DFT results

formula, space group, system, theory, remark, result, observed
Ga4Al2SbPAs4, C2, -, DFT-LDA, -, CBM effective mass 0.05 m₀, -
Pd2RuCoGe2, P-6m2, -, GGA-PBEsol, -, DOS near EF (about ±0.2 eV) 0.823 states/eV per atom; DOS spin polarization near EF -13.01 %, -
ScInGaN3, P3m1, -, GGA-PBE, -, harmonic mean of the directional hole effective masses 0.675 m₀, -
orthorhombic Ca3SiSe, "Imma, #74", biaxially strained by -3% in the (001) plane, r²SCAN, -, mean atomic volume 30 A^3/atom, -
epsilon-FeSi, "P213, #198", -, DFT-LDA, -, mean atomic volume 11 A^3/atom, -
cubic Cs2CuF6, "Fm-3m, #225", -2% [111] uniaxial strain, GGA-PBE, -, mean atomic volume 21 A^3/atom, unstrained Cs2CuF6 (Fm-3m): volume 19.41 Å³/atom (diffraction)
monoclinic Sc5AlN6, "C2/m, #12", -, GGA-PBE, -, shortest Sc–neighbor distance in the first coordination shell 2.205 Å; longest Sc–neighbour distance in the first coordination sphere 2.314 Å, -
monoclinic AlGa3P3As, "Cm, #8", -, PBE+D3(BJ), -, theoretical energy gap 1.5 eV, -
BSb, -, 2D form, PBEsol+D3(BJ), -, ionisation energy 4.6 eV, -
rhombohedral In2SeS, "R3m, #160", -, DFT-LDA, without LO-TO splitting, highest-frequency Γ mode without LO–TO splitting 273 cm^-1, -
wurtzite BeSe, -, biaxially strained by +1.5% in the (0001) plane, MACE-MPA-0 (machine-learned potential), -, strain energy per atom 4.439 meV/atom; average in-plane stress (σxx + σyy)/2 (tensile > 0) 2.600 GPa, -
LiAu3, I4/mmm, -, PBE+D3(BJ)+SOC, -, DOS near EF (about ±0.2 eV) 0.244 states/eV per atom; Fermi velocity averaged over the Fermi surface 10.33 10⁵ m/s, -
CuSnO2, -, "2D form, uniaxially strained by -1% along a shortest lattice vector", GGA-PBEsol, -, average nearest-neighbour interatomic distance 1.991 Å; vertical distance between the top and bottom atoms 1.530 Å; shortest O–neighbor distance in the first coordination shell 1.904 Å; longest O–neighbour distance in the first coordination sphere 1.928 Å, -
GeSiO4, P1, P1 order with 25% unlike pairs, GGA-PBE, -, ρ 2.797 g/cm3; average nearest-neighbour interatomic distance 1.681 Å, -
rhombohedral PbHgSeTe, "R3m, #160", -, PET-MAD-S 1.6 (machine-learned potential), -, E_form -0.3 eV per atom, -
trigonal Bi2O3, "P-3m1, #164", -, HSE, -, theoretical energy gap 2.0 eV, Bi2O3 (P21/c): band gap 2.8 eV (approximate)